First-principles data

Calculations on orthorhombic Ti2CoPd5 (Cmcm) with r2SCAN meta-GGA yield a formation energy of -0.53 eV per atom.
With r2SCAN meta-GGA, we obtain for Co4Al (I4/m) a formation energy of -0.12 eV per atom.
With r2SCAN+rVV10, we obtain for triclinic ScMoSbO6 (P-1) a formation energy of -2.46 eV per atom.
Calculations on Zr2GeN4 (P42/nmc) with r2SCAN meta-GGA yield a formation energy of -1.21 eV per atom.
With r2SCAN meta-GGA, we obtain for rhombohedral rubidium niobate (RbNbO3) (R-3c) a formation energy of -2.72 eV per atom.
Calculations on triclinic Ti2Nb3C (P-1) with r2SCAN meta-GGA yield a formation energy of -0.33 eV per atom.
Calculations on 3R-niobium diselenide (R3m) with r2SCAN+rVV10 yield a formation energy of -1.01 eV per atom.
With r2SCAN meta-GGA, we obtain for Y2Ge3N4 (P-4m2) a formation energy of -0.76 eV per atom.
Calculations on hexagonal Li6Tc3N6HF2 (P63/mcm) with HSE06 hybrid DFT yield a formation energy of -1.03 eV per atom.
With r2SCAN+rVV10, we obtain for monoclinic AgPtSe2 (C2/m) a formation energy of -0.21 eV per atom.
Calculations on Fe5Si3 (P4/mmm) with r2SCAN meta-GGA yield a formation energy of -0.16 eV per atom. In experiments on Fe5Si3 (P63/mcm), the formation enthalpy is -245 kJ/mol (298 K).
With r2SCAN+rVV10, we obtain for Sb2SiS6 (P2/c) a formation energy of -0.35 eV per atom.
Calculations on tetragonal MgNi5As4 (I4/mmm) with r2SCAN+rVV10 yield a formation energy of -0.18 eV per atom.
With r2SCAN+rVV10, we obtain for KTcAs (P4/nmm) a formation energy of -0.31 eV per atom.
Calculations on triclinic Cu2Zr2O5 (P-1) (without spin polarization) with r2SCAN meta-GGA yield a formation energy of -2.58 eV per atom.
Calculations on Cs2AgW(SH)S4 (Pmm2) with HSE06 hybrid DFT yield a formation energy of -0.71 eV per atom.
Calculations on trigonal InGeSb (P3) with r2SCAN+rVV10 yield a formation energy of -0.09 eV per atom.
Calculations on tetragonal Ca2YP (P4/nmm) with r2SCAN meta-GGA yield a formation energy of -0.93 eV per atom.
Calculations on CuAl2PN4 (Pnma) with r2SCAN meta-GGA yield a formation energy of -0.97 eV per atom.
Calculations on Ru2AgP3 (Pm) with r2SCAN+rVV10 yield a formation energy of -0.49 eV per atom.
With r2SCAN+rVV10, we obtain for alpha-germanium telluride a formation energy of -0.04 eV per atom. Measurements on it find a formation enthalpy of -49.5 kJ/mol (powder, 298 K).
Calculations on triclinic PtWCl6 (P-1) with r2SCAN+rVV10 yield a formation energy of -0.89 eV per atom.
Calculations on CuFe5O8 (F-43m) with r2SCAN+U yield a formation energy of -1.52 eV per atom.
With r2SCAN meta-GGA, we obtain for orthorhombic HfAl3Si (Cmcm) a formation energy of -0.30 eV per atom.
With r2SCAN meta-GGA, we obtain for monoclinic RaBa4SrIn4NOF25 (Pm) a formation energy of -3.28 eV per atom.
With r2SCAN+rVV10, we obtain for monoclinic PtMoO5 (P21/c) a formation energy of -1.44 eV per atom.
With r2SCAN meta-GGA, we obtain for monoclinic Ga7B3 (P21/m) a formation energy of 0.08 eV per atom.
With r2SCAN meta-GGA, we obtain for orthorhombic Li2RhGeO6 (Pnn2) a formation energy of -1.42 eV per atom.
With r2SCAN meta-GGA, we obtain for Cu2IrO5 (P-3m1) a formation energy of -0.48 eV per atom.
Calculations on Sr3ZrSe5 (C2/m) with r2SCAN meta-GGA yield a formation energy of -2.05 eV per atom.
Calculations on tetragonal Ti2Ni3Bi3 (P4/mmm) with r2SCAN+rVV10 yield a formation energy of -0.14 eV per atom.
With r2SCAN meta-GGA, we obtain for GaRuO4 (P21212) a formation energy of -1.47 eV per atom.